Calculated properties

NaYbS2 (space group R-3m, No. 166) was studied in r2SCAN0, where its formation energy equals -2.15 eV per atom.
Within DFT (PBEsol), AuGa2 (space group Fm-3m, No. 225) is found to have an isotropic shear modulus of 18.9 GPa, an isotropic Young's modulus of 53.0 GPa, an isotropic Poisson's ratio of 0.399, an elastic constant C11 of 103 GPa, an elastic constant C12 of 79.1 GPa and an elastic constant C13 of 79.1 GPa.
Within PBE0, Bi4GeTe7 (space group P-3m1) (on the r2SCAN+rVV10 structure) is found to have a calculated band gap of 1.45 eV. When it is measured, the band gap is 0.17 eV (layered, alternating Bi2Te3 quintuple and GeBi2Te4 septuple layers, PbBi4Te7 type, single crystal, 23 K, ARPES).
SbO2 (space group Pna21) was studied in rVV10, where its calculated least direct gap equals 1.86 eV. As measured, SbO2 (Pna21) has a band gap of 3.26 eV (powder, UV-vis absorption at room temperature).
Within hybrid DFT (HSE06), Ru2TiSi (space group Fm-3m) is found to have a calculated band gap of 0.71 eV. When it is measured, the band gap is 0.24 eV (polycrystal).
K2Si2O5 (space group Cc) was studied in LAK, where its calculated band gap equals 4.94 eV.
Within DFT (PBEsol), Na2Ti2Sb2O (space group I4/mmm, No. 139) is found to have a formation energy of -1.12 eV per atom.
Within B3LYP, Cs2AgF4 (space group Cmce, No. 64) is found to have a calculated least direct gap of 3.46 eV.